Computed values

According to MACE-MPA-0 (machine-learned potential), tetragonal nickel trialuminide in I4/mmm, No. 139 has a lowest optical phonon at the zone centre (negative if imaginary) of 132.3 cm⁻¹.
At the PBEsol level, tetragonal Cu2FCl in P4/mmm, No. 123 (pressure: 2 GPa) shows a change in volume of -2.405 %.
At the MACE-MPA-0 (machine-learned potential) level, cubic yttrium hexaboride in Pm-3m, No. 221 shows a shear modulus (Hill average) of 50.34 GPa, a Young's modulus (Hill average) of 137.3 GPa, an elastic constant C11 of 369.3 GPa, an elastic constant C12 of 67.37 GPa, an elastic constant C44 of 18.84 GPa and a Poisson's ratio (Hill average) of 0.364. Experimentally, YB6 (Pm-3m) has a Young's modulus of 383 GPa.
At the MACE-MPA-0 (machine-learned potential) level, TaNb3V2N6 in P3m1 shows a volume of 10.3 Å³ per atom.
According to GFN1-xTB (tight binding), Al2PAs in R3m (+2.4% biaxial strain in the (0001) plane, other dimensions held) has an energy relative to the unstrained cell of 12.00 meV/atom and a mean in-plane stress, positive in tension of 3.502 GPa.
At the PBE level, orthorhombic BiZnBa2Sb in Ima2, No. 46 (under biaxial strain of +2.4% in the (100) plane) shows a longest distance from Bi to its first shell of neighbours of 2.906 Å and a strain normal to the (100) plane of -1.034 %.
At the PET-OMAD-S (machine-learned potential) level, trigonal In3NPAs in P3m1, No. 156 shows a volume of 22.8 Å³ per atom.
According to PBEsol, Ti2CSn MAX phase (under biaxial strain of +1.6% in the (0001) plane, other dimensions fixed) has a lowest optical phonon at the zone centre (negative if imaginary) of 67.79 cm⁻¹.
At the LDA level, wurtzite InSb in P63mc (+1.5% uniaxial strain along [1-100], other dimensions held) (remark: without LO-TO splitting) shows a highest zone-center phonon frequency of 182 cm⁻¹. In the lab, unstrained InSb (zincblende, F-43m) shows a highest zone-centre phonon of 179.6 cm⁻¹ (300 K, polarized micro-Raman).
At the PBEsol level, LaMg3Si2 in P6/mmm shows a density of 3.466 g/cm³, a mean distance to the nearest neighbour of 2.840 Å, a lattice constant a of 5.901 Å, a lattice constant c of 4.257 Å and a mean distance from the Mg site to its 8 nearest neighbours of 2.838 Å.
At the PBE+D3(BJ) level, CaNSe3 in R-3 shows a volume of 22.0 Å³ per atom.
According to LDA, orthorhombic Ru2PS in Pmm2, No. 25 has a formation energy of -0.27 eV per atom.
According to PBE, a sheet of VS2 has a lowest optical phonon at the zone centre (negative if imaginary) of 198.0 cm⁻¹.
According to PBEsol, orthorhombic ordered Sn0.25Si0.75O2 in Fmm2, No. 42 (remark: doubtful) has a hole mass (harmonic mean over directions) of 1.971 m_e.
At the PBE level, PtCoSi in F-43m shows a lowest optical phonon at the zone centre (negative if imaginary) of 222.7 cm⁻¹.
At the PBE level, SiGe5N8 in Cc (-0.8% biaxial strain in the (001) plane) (remark: doubtful) shows a hole mass (harmonic mean over directions) of 1.607 m_e.
At the PBEsol level, a two-dimensional crystal of W2NbS6 shows a density of states within about 0.2 eV of the Fermi level of 0.353 states/eV per atom.
At the PBE level, tetragonal HgPb4S5 in I-4m2, No. 119 shows a density of 5.726 g/cm³, a mean distance to the nearest neighbour of 2.798 Å, a lattice constant a of 4.562 Å, a lattice constant c of 33.15 Å and a mean distance from the Pb site to its 4 nearest neighbours of 2.869 Å.
At the PBE level, hexagonal GaLuO3 in P6_3/mmc, No. 194 shows a formation energy of -2.78 eV per atom.
At the PBE level, a sheet of WReS4 shows a density of states within about 0.2 eV of the Fermi level of 0.448 states/eV per atom.
According to PBE, monoclinic MoNbTi2O8 in Pm, No. 6 has a spin polarisation near the Fermi level of 17.97 %.
At the HSE06 level, a two-dimensional crystal of LaNdTe6 (remark: doubtful: this k-mesh is coarse for a metal) shows a work function of 4.76 eV.
At the PBE level, MgZnO2 in P3m1 (+0.8% biaxial strain in the (0001) plane) shows an energy relative to the unstrained cell of 1.019 meV/atom and a mean in-plane stress, positive in tension of 1.566 GPa.
At the PET-OMAD-S (machine-learned potential) level, monoclinic Ti4B3C in Pm, No. 6 shows a lowest optical phonon at the zone centre (negative if imaginary) of 260.4 cm⁻¹.